## MnFePt6 (P4/mmm), -0.8% isotropic strain within the (100) plane
DFT-PBE results
magnetic moment: 1.09 μB per atom

## Hf2ZrS5Se, 2D slab
DFT-PBE results
remark: doubtful
electron effective mass: 0.47 electron masses

## MoSeTe, 2D slab, under an in-plane biaxial strain of +3%
SevenNet-0 (machine-learned potential) results
remark: without LO-TO splitting
highest zone-center phonon: 265 cm⁻¹

## SrCd (Pm-3m)
SevenNet-l3i5 (machine-learned potential) results
shear modulus (Hill average): 14.38 GPa
Young's modulus (Hill average): 35.62 GPa
elastic constant C11: 39.44 GPa
elastic constant C12: 14.35 GPa
elastic constant C44: 15.75 GPa
Poisson's ratio (Hill average): 0.239

## Hf4VCN4 (R3m)
DFT-PBE results
formation energy: -1.44 eV per atom

## Na2MnN2 (P-3m1)
SevenNet-l3i5 (machine-learned potential) results
elastic constant C44: 5.77 GPa
Poisson's ratio (Hill average): 0.330

## CdAg2Sn (F-43m)
DFT-PBEsol results
volume: 19.8 Å³ per atom

## NbWS4 (P-6m2), +1% isotropic strain within the (0001) plane
PBE+D3(BJ) results
density of states within about 0.2 eV of the Fermi level: 0.434 states/eV per atom
energy relative to the unstrained cell: 2.735 meV/atom
mean in-plane stress, positive in tension: 2.643 GPa

## 1T-vanadium disulfide (P-3m1), at the lattice parameters of TiS2
DFT (LDA) results
remark: without LO-TO splitting
highest zone-center phonon: 371 cm⁻¹
experiment: unstrained VS2 (P-3m1): highest zone-centre phonon = 390 cm⁻¹ (powder, 5 K, far-infrared absorption in a CsI pellet)

## Ti3AlGe (Pm-3m)
DFT-r2SCAN results
density: 4.008 g/cm³
mean distance to the nearest neighbour: 2.519 Å
lattice constant a: 4.653 Å
mean distance from the Ge site to its 6 nearest neighbours: 2.327 Å

## VPtSSe3 (P3m1), -0.8% biaxial strain in the (0001) plane
PBE+D3(BJ) results
strain normal to the (0001) plane: 1.033 %

## ScBa2NbO6 (P4/mmm), -1.6% isotropic strain within the (001) plane
MACE-MPA-0 (machine-learned potential) results
energy relative to the unstrained cell: 7.518 meV/atom
mean in-plane stress, positive in tension: -5.337 GPa

## W3Ge2Si4 (Fmm2), +1.2% axial strain in the [010] direction
SevenNet-l3i5 (machine-learned potential) results
volume: 14.3 Å³ per atom

## Cs2ClBr (P4/mmm), +1.2% isotropic strain within the (001) plane
DFT (LDA) results
remark: without LO-TO splitting
highest zone-center phonon: 134 cm⁻¹

## potassium bifluoride (KHF2) (I4/mcm), -2.4% isotropic strain within the (110) plane
PET-OMAD-S (machine-learned potential) results
volume: 12.9 Å³ per atom
experiment: unstrained KHF2 (I4/mcm): volume = 13.68 Å³/atom (diffraction)

## cadmium silicon arsenide (CdSiAs2) (Aem2)
PET-OMAD-S (machine-learned potential) results
volume: 24.0 Å³ per atom

## Pd2InSb (P4/mmm)
DFT-PBE results
remark: doubtful
density of states within about 0.2 eV of the Fermi level: 0.442 states/eV per atom

## Ti3Nb2VN6 (Amm2), biaxially strained by +3% in the (001) plane, cell otherwise fixed
PET-OMat-S (machine-learned potential) results
energy relative to the unstrained cell: 35.19 meV/atom
mean in-plane stress, positive in tension: 17.46 GPa

## Al3PAs2 (P3m1)
DFT-PBEsol results
lowest optical phonon at the zone centre (negative if imaginary): 65.29 cm⁻¹
mean electronic relative permittivity: 9.076
long-wavelength refractive index (mean over directions): 3.013
birefringence (extraordinary less ordinary index): 0.000

## BST50 (BaSrTi2O6) (P4/mmm), P4/mmm atomic arrangement with 67% mixed pairs
DFT-r2SCAN results
remark: doubtful: it includes the strain energy of another functional's geometry
energy relative to the I4mm order: -2.595 meV/atom

## Fe2PtNi (Cmmm)
EAM (force field) results
shear modulus (Hill average): 49.35 GPa
Young's modulus (Hill average): 135.1 GPa
Poisson's ratio (Hill average): 0.369
longitudinal speed of sound in a polycrystal: 4.301 km/s
transverse speed of sound in a polycrystal: 1.959 km/s
elastic Debye temperature: 288.8 K

## Sn2CGe (P6_3mc)
PET-OMat-S (machine-learned potential) results
lowest optical phonon at the zone centre (negative if imaginary): 35.56 cm⁻¹

## CsCoCrF6 (C2/m)
PBE+U results
volume: 16.3 Å³ per atom

## RhCo4 (R-3m)
DFT-PBEsol results
density of states within about 0.2 eV of the Fermi level: 1.277 states/eV per atom
spin polarisation near the Fermi level: -40.50 %
largest spin moment on one atom: 1.714 μB